Computed values

With HSE06, we obtain for Cd2 Hf1 O4 (C2/m) (+2.25% biaxial strain in the (001) plane, other dimensions held) a calculated E_g^dir of 3.068 eV, an elastic strain energy of 8.136 meV per atom and a direction-averaged in-plane stress σ_ip (positive for tension) of 3.963 GPa.
Calculations on Hg4 Mg1 Te5 (R3m) with HSE06 yield a calculated E_g^dir of 0.291 eV.
With r²SCANh, we obtain for Al1 B4 N3 P2 (R3m) a calculated E_g^dir of 2.135 eV.
Calculations on Cu2ZnGeSe4 (copper zinc germanium selenide) (I-4) with B1WC yield a calculated E_g^dir of 1.102 eV. Experiment gives it a band gap of 1.38 eV (powder, diffuse reflectance).
Calculations on Cu2ScAlSe4 (I-42m) with r2SCAN yield a calculated E_g^dir of 1.477 eV.
Calculations on Ca1 Ge2 S3 Sr1 Te1 (Pm) with HSE06 yield a calculated E_g^dir of 1.671 eV.
With HSE06, we obtain for Ge1 Pb1 Se2 (P4/nmm) (on the lattice of PbSnSe2) a calculated E_g^dir of 0.864 eV.
With evGW0@r²SCAN, we obtain for spinel cadmium aluminate (Fd-3m) (+4.5% shear strain between [110] and [001]) a calculated E_g^dir of 4.936 eV.
Calculations on SrO4Br2 (Ccce) with HSE06+D3 yield a calculated E_g^dir of 3.706 eV.
Calculations on Bi2 S1 Sb2 Se1 Te4 (Cm) (-1% uniaxial strain along [001]) with DD-r²SCANH yield a calculated E_g^dir of 0.757 eV.
With r2SCAN, we obtain for Br1 Fr6 I1 Se2 (P-6m2) (+2% biaxial strain in the (0001) plane) a calculated E_g^dir of 1.624 eV.
Calculations on Be3 Cd2 S7 Zn2 (R3m) with HSE06 yield a calculated E_g^dir of 2.838 eV.
Calculations on Mg2NH (R-3m) with HSE12 yield a calculated E_g^dir of 3.563 eV.
Calculations on P4Se3 (tetraphosphorus triselenide) (Pnma) (on the lattice of As4Se3) with DD-RSH-CAM yield a calculated E_g^dir of 3.244 eV.
With evGW0@r²SCAN, we obtain for 2H-gallium(II) sulfide a calculated E_g^dir of 3.371 eV. Experiment gives GaS (P63/mmc) a smallest direct gap of 3.05 eV (hexagonal).
Calculations on Bi1 Li2 O6 Ta1 (R3) with TM yield a calculated E_g^dir of 1.912 eV.